{"compound": "intermetallic CuPt4", "space_group": "I4/m", "system": "+1.6% biaxial strain in the (001) plane", "method": "GGA-PBEsol", "mean atomic volume [Å3/atom]": 14.5}
{"compound": "hafnium zirconium oxide HfZrO4", "space_group": "P-4m2", "system": "at 10 GPa", "method": "DFT-LDA", "mean atomic volume [Å3/atom]": 10.3}
{"compound": "scandium tin selenide Sc2SnSe", "space_group": "R-3m", "method": "DFT-LDA", "mean atomic volume [Å3/atom]": 21.0}
{"compound": "intermetallic Nb6InSn", "space_group": "Pm-3", "system": "-2% uniaxial strain along [001]", "method": "r²SCAN+rVV10", "mean atomic volume [Å3/atom]": 18.4}
{"compound": "magnesium lanthanum mercury phosphide Mg2LaHgP3", "space_group": "P6_3/mmc", "system": "-1.2% uniaxial strain along [11-20]", "method": "CHGNet 0.3.0 (machine-learned potential)", "mean atomic volume [Å3/atom]": 24.0}
{"compound": "vanadium chromium boride VCr3B2", "space_group": "Fmm2", "system": "-0.8% uniaxial strain along [001]", "method": "HSE", "mean atomic volume [Å3/atom]": 9.3}
{"compound": "Ag2Al", "space_group": "Cmmm", "method": "WC", "mean atomic volume [Å3/atom]": 16.4}
{"compound": "CdIn2SiAs2P2", "space_group": "Fmm2", "method": "HSE", "mean atomic volume [Å3/atom]": 24.8}
{"compound": "hafnium iron sulfide HfFe5S6", "space_group": "P-31m", "method": "PET-OMat-S (machine-learned potential)", "remark": "not the ground state", "mean atomic volume [Å3/atom]": 14.1}
{"compound": "InGa3P4", "space_group": "Pm", "system": "at 1.5 GPa", "method": "HSE", "mean atomic volume [Å3/atom]": 21.3}
{"compound": "ScCuAg", "space_group": "I4mm", "method": "r²SCAN", "mean atomic volume [Å3/atom]": 16.7}
{"compound": "Y2NBi", "space_group": "P4/nmm", "method": "GGA-PBEsol", "mean atomic volume [Å3/atom]": 22.7}
{"compound": "3R-MoTe2", "experimental value": "MoTe2 (P63/mmc): volume = 24.96 Å³/atom (diffraction)", "method": "DFT-LDA", "mean atomic volume [Å3/atom]": 24.9}
{"compound": "intermetallic Y3ZnIn2Al3", "space_group": "P-62m", "method": "r²SCAN", "mean atomic volume [Å3/atom]": 22.2}
{"compound": "cesium potassium calcium antimonide CsKCa2Sb2", "space_group": "P4mm", "method": "GGA-PBEsol", "mean atomic volume [Å3/atom]": 40.1}
{"compound": "strontium gold antimonide Sr2AuSb", "space_group": "I4/mmm", "method": "PET-OMAD-S (machine-learned potential)", "mean atomic volume [Å3/atom]": 29.1}
{"compound": "calcium ruthenium arsenide CaRuAs", "space_group": "P-6m2", "method": "rMS-RPBEl", "mean atomic volume [Å3/atom]": 21.9}
{"compound": "AuPbBi", "space_group": "F-43m", "method": "GGA-PBEsol", "mean atomic volume [Å3/atom]": 27.8}
{"compound": "LiScSTe", "space_group": "P3m1", "method": "PET-MAD-S 1.6 (machine-learned potential)", "mean atomic volume [Å3/atom]": 23.9}
{"compound": "MgV2S6", "space_group": "C2/m", "system": "+3% biaxial strain in the (001) plane", "method": "GGA-PBEsol", "mean atomic volume [Å3/atom]": 22.9}
{"compound": "intermetallic Ca4NiPt3Ga2", "space_group": "Cm", "method": "GGA-PBEsol", "mean atomic volume [Å3/atom]": 20.2}
{"compound": "intermetallic VNb2", "space_group": "I4/mmm", "method": "r²SCAN", "mean atomic volume [Å3/atom]": 16.5}
{"compound": "PoCl", "space_group": "C2/m", "system": "+1.5% biaxial strain in the (001) plane", "method": "DFT-LDA", "remark": "doubtful: it relaxed to a cell whose proportions differ from the given one's by over 8%", "mean atomic volume [Å3/atom]": 28.4}
{"compound": "intermetallic ScPdCuNi3", "space_group": "R3m", "method": "HSE", "mean atomic volume [Å3/atom]": 12.9}
{"compound": "InGaSe2I2", "space_group": "Cm", "system": "+0.75% biaxial strain in the (010) plane", "method": "r²SCAN+D3(BJ)", "mean atomic volume [Å3/atom]": 33.9}
{"compound": "cobalt silicide Co3Si", "space_group": "Pm-3m", "system": "-0.75% biaxial strain in the (111) plane", "method": "HSE", "mean atomic volume [Å3/atom]": 11.4}
{"compound": "gallium aluminum nitride Ga2AlN3", "space_group": "P3m1", "system": "+1.5% uniaxial strain along [0001]", "method": "rVV10", "mean atomic volume [Å3/atom]": 11.7}
{"compound": "intermetallic BaPdGa3", "space_group": "I4mm", "method": "LAK", "mean atomic volume [Å3/atom]": 23.3}
{"compound": "HfZr3S8", "space_group": "Pm", "method": "HSE06+D3(BJ)", "mean atomic volume [Å3/atom]": 21.6}
{"compound": "Ge5Si", "space_group": "P3m1", "system": "+1.6% uniaxial strain along [0001]", "method": "GFN1-xTB (tight binding)", "mean atomic volume [Å3/atom]": 24.1}
{"compound": "lead tin telluride PbSnTe2", "space_group": "R3m", "system": "+1.2% uniaxial strain along [1-100]", "method": "r²SCAN+rVV10", "mean atomic volume [Å3/atom]": 34.3}
{"compound": "RbTaOI2Br2", "space_group": "C2", "method": "HSE06+D3(BJ)", "mean atomic volume [Å3/atom]": 29.6}